Computed values

According to optB88-vdW, Pd$_{2}$NBr (P4$_{2}$) (remark: doubtful: it includes the strain energy of another functional's geometry) has an E$_{form}$ of 0.31 eV/atom.
At the GW (G0W0@PBE) level, CdZnSSe (Pmm2) shows a calculated band-gap energy of 1.62 eV. When Cd0.5Zn0.5S0.5Se0.5 (wurtzite, P63mc) is measured, the band gap is 2.45 eV (film, 300 K, optical transmission).
According to LDA, Y$_{3}$Al$_{2}$ (P4$_{2}$/mnm) (ε_[001] = +1.2%, uniaxial) has a density of states within about 0.4 eV of the Fermi energy of 1.162 states/eV per atom, a strain energy of 0.810 meV atom⁻¹ and a longitudinal stress in uniaxial tension (+) or compression (−) of 0.936 GPa.
According to PET-OMat-S (machine-learned potential), K$_{2}$NiO$_{2}$ (I4/mmm) (-3% (001) biaxial strain) has a strain energy of 6.196 meV atom⁻¹ and a ⟨σ$_{∥}$⟩ (tension positive) of -1.707 GPa.